Simulation summary

## InGaSSe2 (Cc)
DFT-PBEsol results
average volume per atom: 30.0 A^3/atom

## InScAl3N5 (R3m), [0001] axis strained uniaxially by +2.4%
DFT-r2SCAN results
average volume per atom: 12.4 A^3/atom

## K3Ag2AuF6 (C2/m)
DFT-PBEsol results
average volume per atom: 21.2 A^3/atom

## HgCd4STe4 (R3m)
GAM results
average volume per atom: 36.3 A^3/atom

## Ca2AlSbO6 (C2/m)
DFT-PBEsol results
average volume per atom: 11.1 A^3/atom

## WPt2 (I4/mmm)
optB86b-vdW results
average volume per atom: 15.6 A^3/atom

## CsN3 (R-3m)
TPSS results
average volume per atom: 29.0 A^3/atom

## Pd2Cl5F3 (Cm)
DFT-r2SCAN results
average volume per atom: 19.3 A^3/atom

## SrCu3O4 (P4/mmm)
DFT-PBEsol results
average volume per atom: 13.1 A^3/atom

## TaW2Ga (P4/mmm)
DFT-PBEsol results
average volume per atom: 15.8 A^3/atom

## infinite-layer CaCuO2, +1.6% biaxial strain parallel to (110)
DFT-r2SCAN results
average volume per atom: 11.9 A^3/atom

## ZrIr2In (I4/mmm)
PET-OMAD-S (machine-learned potential) results
average volume per atom: 16.8 A^3/atom

## In2NSb (P3m1)
DFT-PBEsol results
average volume per atom: 22.0 A^3/atom

## ordered PbGe0.25Sn0.75 (Cmm2), [001] axis strained uniaxially by +2.4%
DFT-PBEsol results
average volume per atom: 36.6 A^3/atom

## ordered Ga0.25Al0.75N (Amm2)
DFT-r2SCAN results
average volume per atom: 10.7 A^3/atom

## KLaO2 (R-3m)
DFT-PBEsol results
average volume per atom: 18.2 A^3/atom
expt.: volume = 18.49 Å³/atom (diffraction)

## TaPTe (C2/m)
PET-MAD-S 1.6 (machine-learned potential) results
average volume per atom: 19.7 A^3/atom

## TaNb2Au6Pb3 (Cmmm)
SOGGA results
average volume per atom: 19.5 A^3/atom

## SnGe4 (Imma), +2.4% biaxial strain in the (100) plane
DFT-r2SCAN results
average volume per atom: 26.1 A^3/atom

## GaAlB2N4 (Amm2)
DFT-r2SCAN results
average volume per atom: 8.2 A^3/atom

## B-Ta2O5 (C2/c)
PBE0 results
average volume per atom: 12.0 A^3/atom
expt.: Ta2O5 (Pmmm): volume = 12.73 Å³/atom (diffraction)

## LaAg4 (I4/mmm)
HSEsol results
average volume per atom: 21.4 A^3/atom

## ordered SnS0.5Se1.5 (Pmn2_1)
r2SCAN+D3(BJ) results
average volume per atom: 25.5 A^3/atom

## Hf3O (R-3c)
DFT (LDA) results
average volume per atom: 16.2 A^3/atom

## antifluorite Li2Te (Fm-3m), -0.5% biaxial strain in the (001) plane
rev-vdW-DF2 results
average volume per atom: 22.6 A^3/atom
expt.: unstrained Li2Te (Fm-3m): volume = 22.93 Å³/atom (diffraction)

## InBiO4 (Cmmm)
vdW-DF2 results
average volume per atom: 14.8 A^3/atom

## 3C-SiC (F-43m), +1% biaxial strain in the (111) plane
DFT-PBEsol results
average volume per atom: 10.5 A^3/atom
expt.: unstrained SiC (F-43m): volume = 10.35 Å³/atom (diffraction)

## chalcopyrite CuGaSe2 (I-42d), +0.75% biaxial strain parallel to (110)
DFT-HSE06 results
average volume per atom: 22.4 A^3/atom
expt.: unstrained CuGaSe2 (I-42d): volume = 21.76 Å³/atom (293 K, diffraction)

## Sr3PbSe4 (P4/mmm)
DFT-PBEsol results
average volume per atom: 29.4 A^3/atom

## AcCuF6 (C2/m), at 5 gigapascals
DFT-PBEsol results
average volume per atom: 12.0 A^3/atom

## CoPdAgIn (Pmmm)
DFT-r2SCAN results
average volume per atom: 16.1 A^3/atom

## BaMgAlSn2 (I-4m2)
DFT-PBEsol results
average volume per atom: 27.5 A^3/atom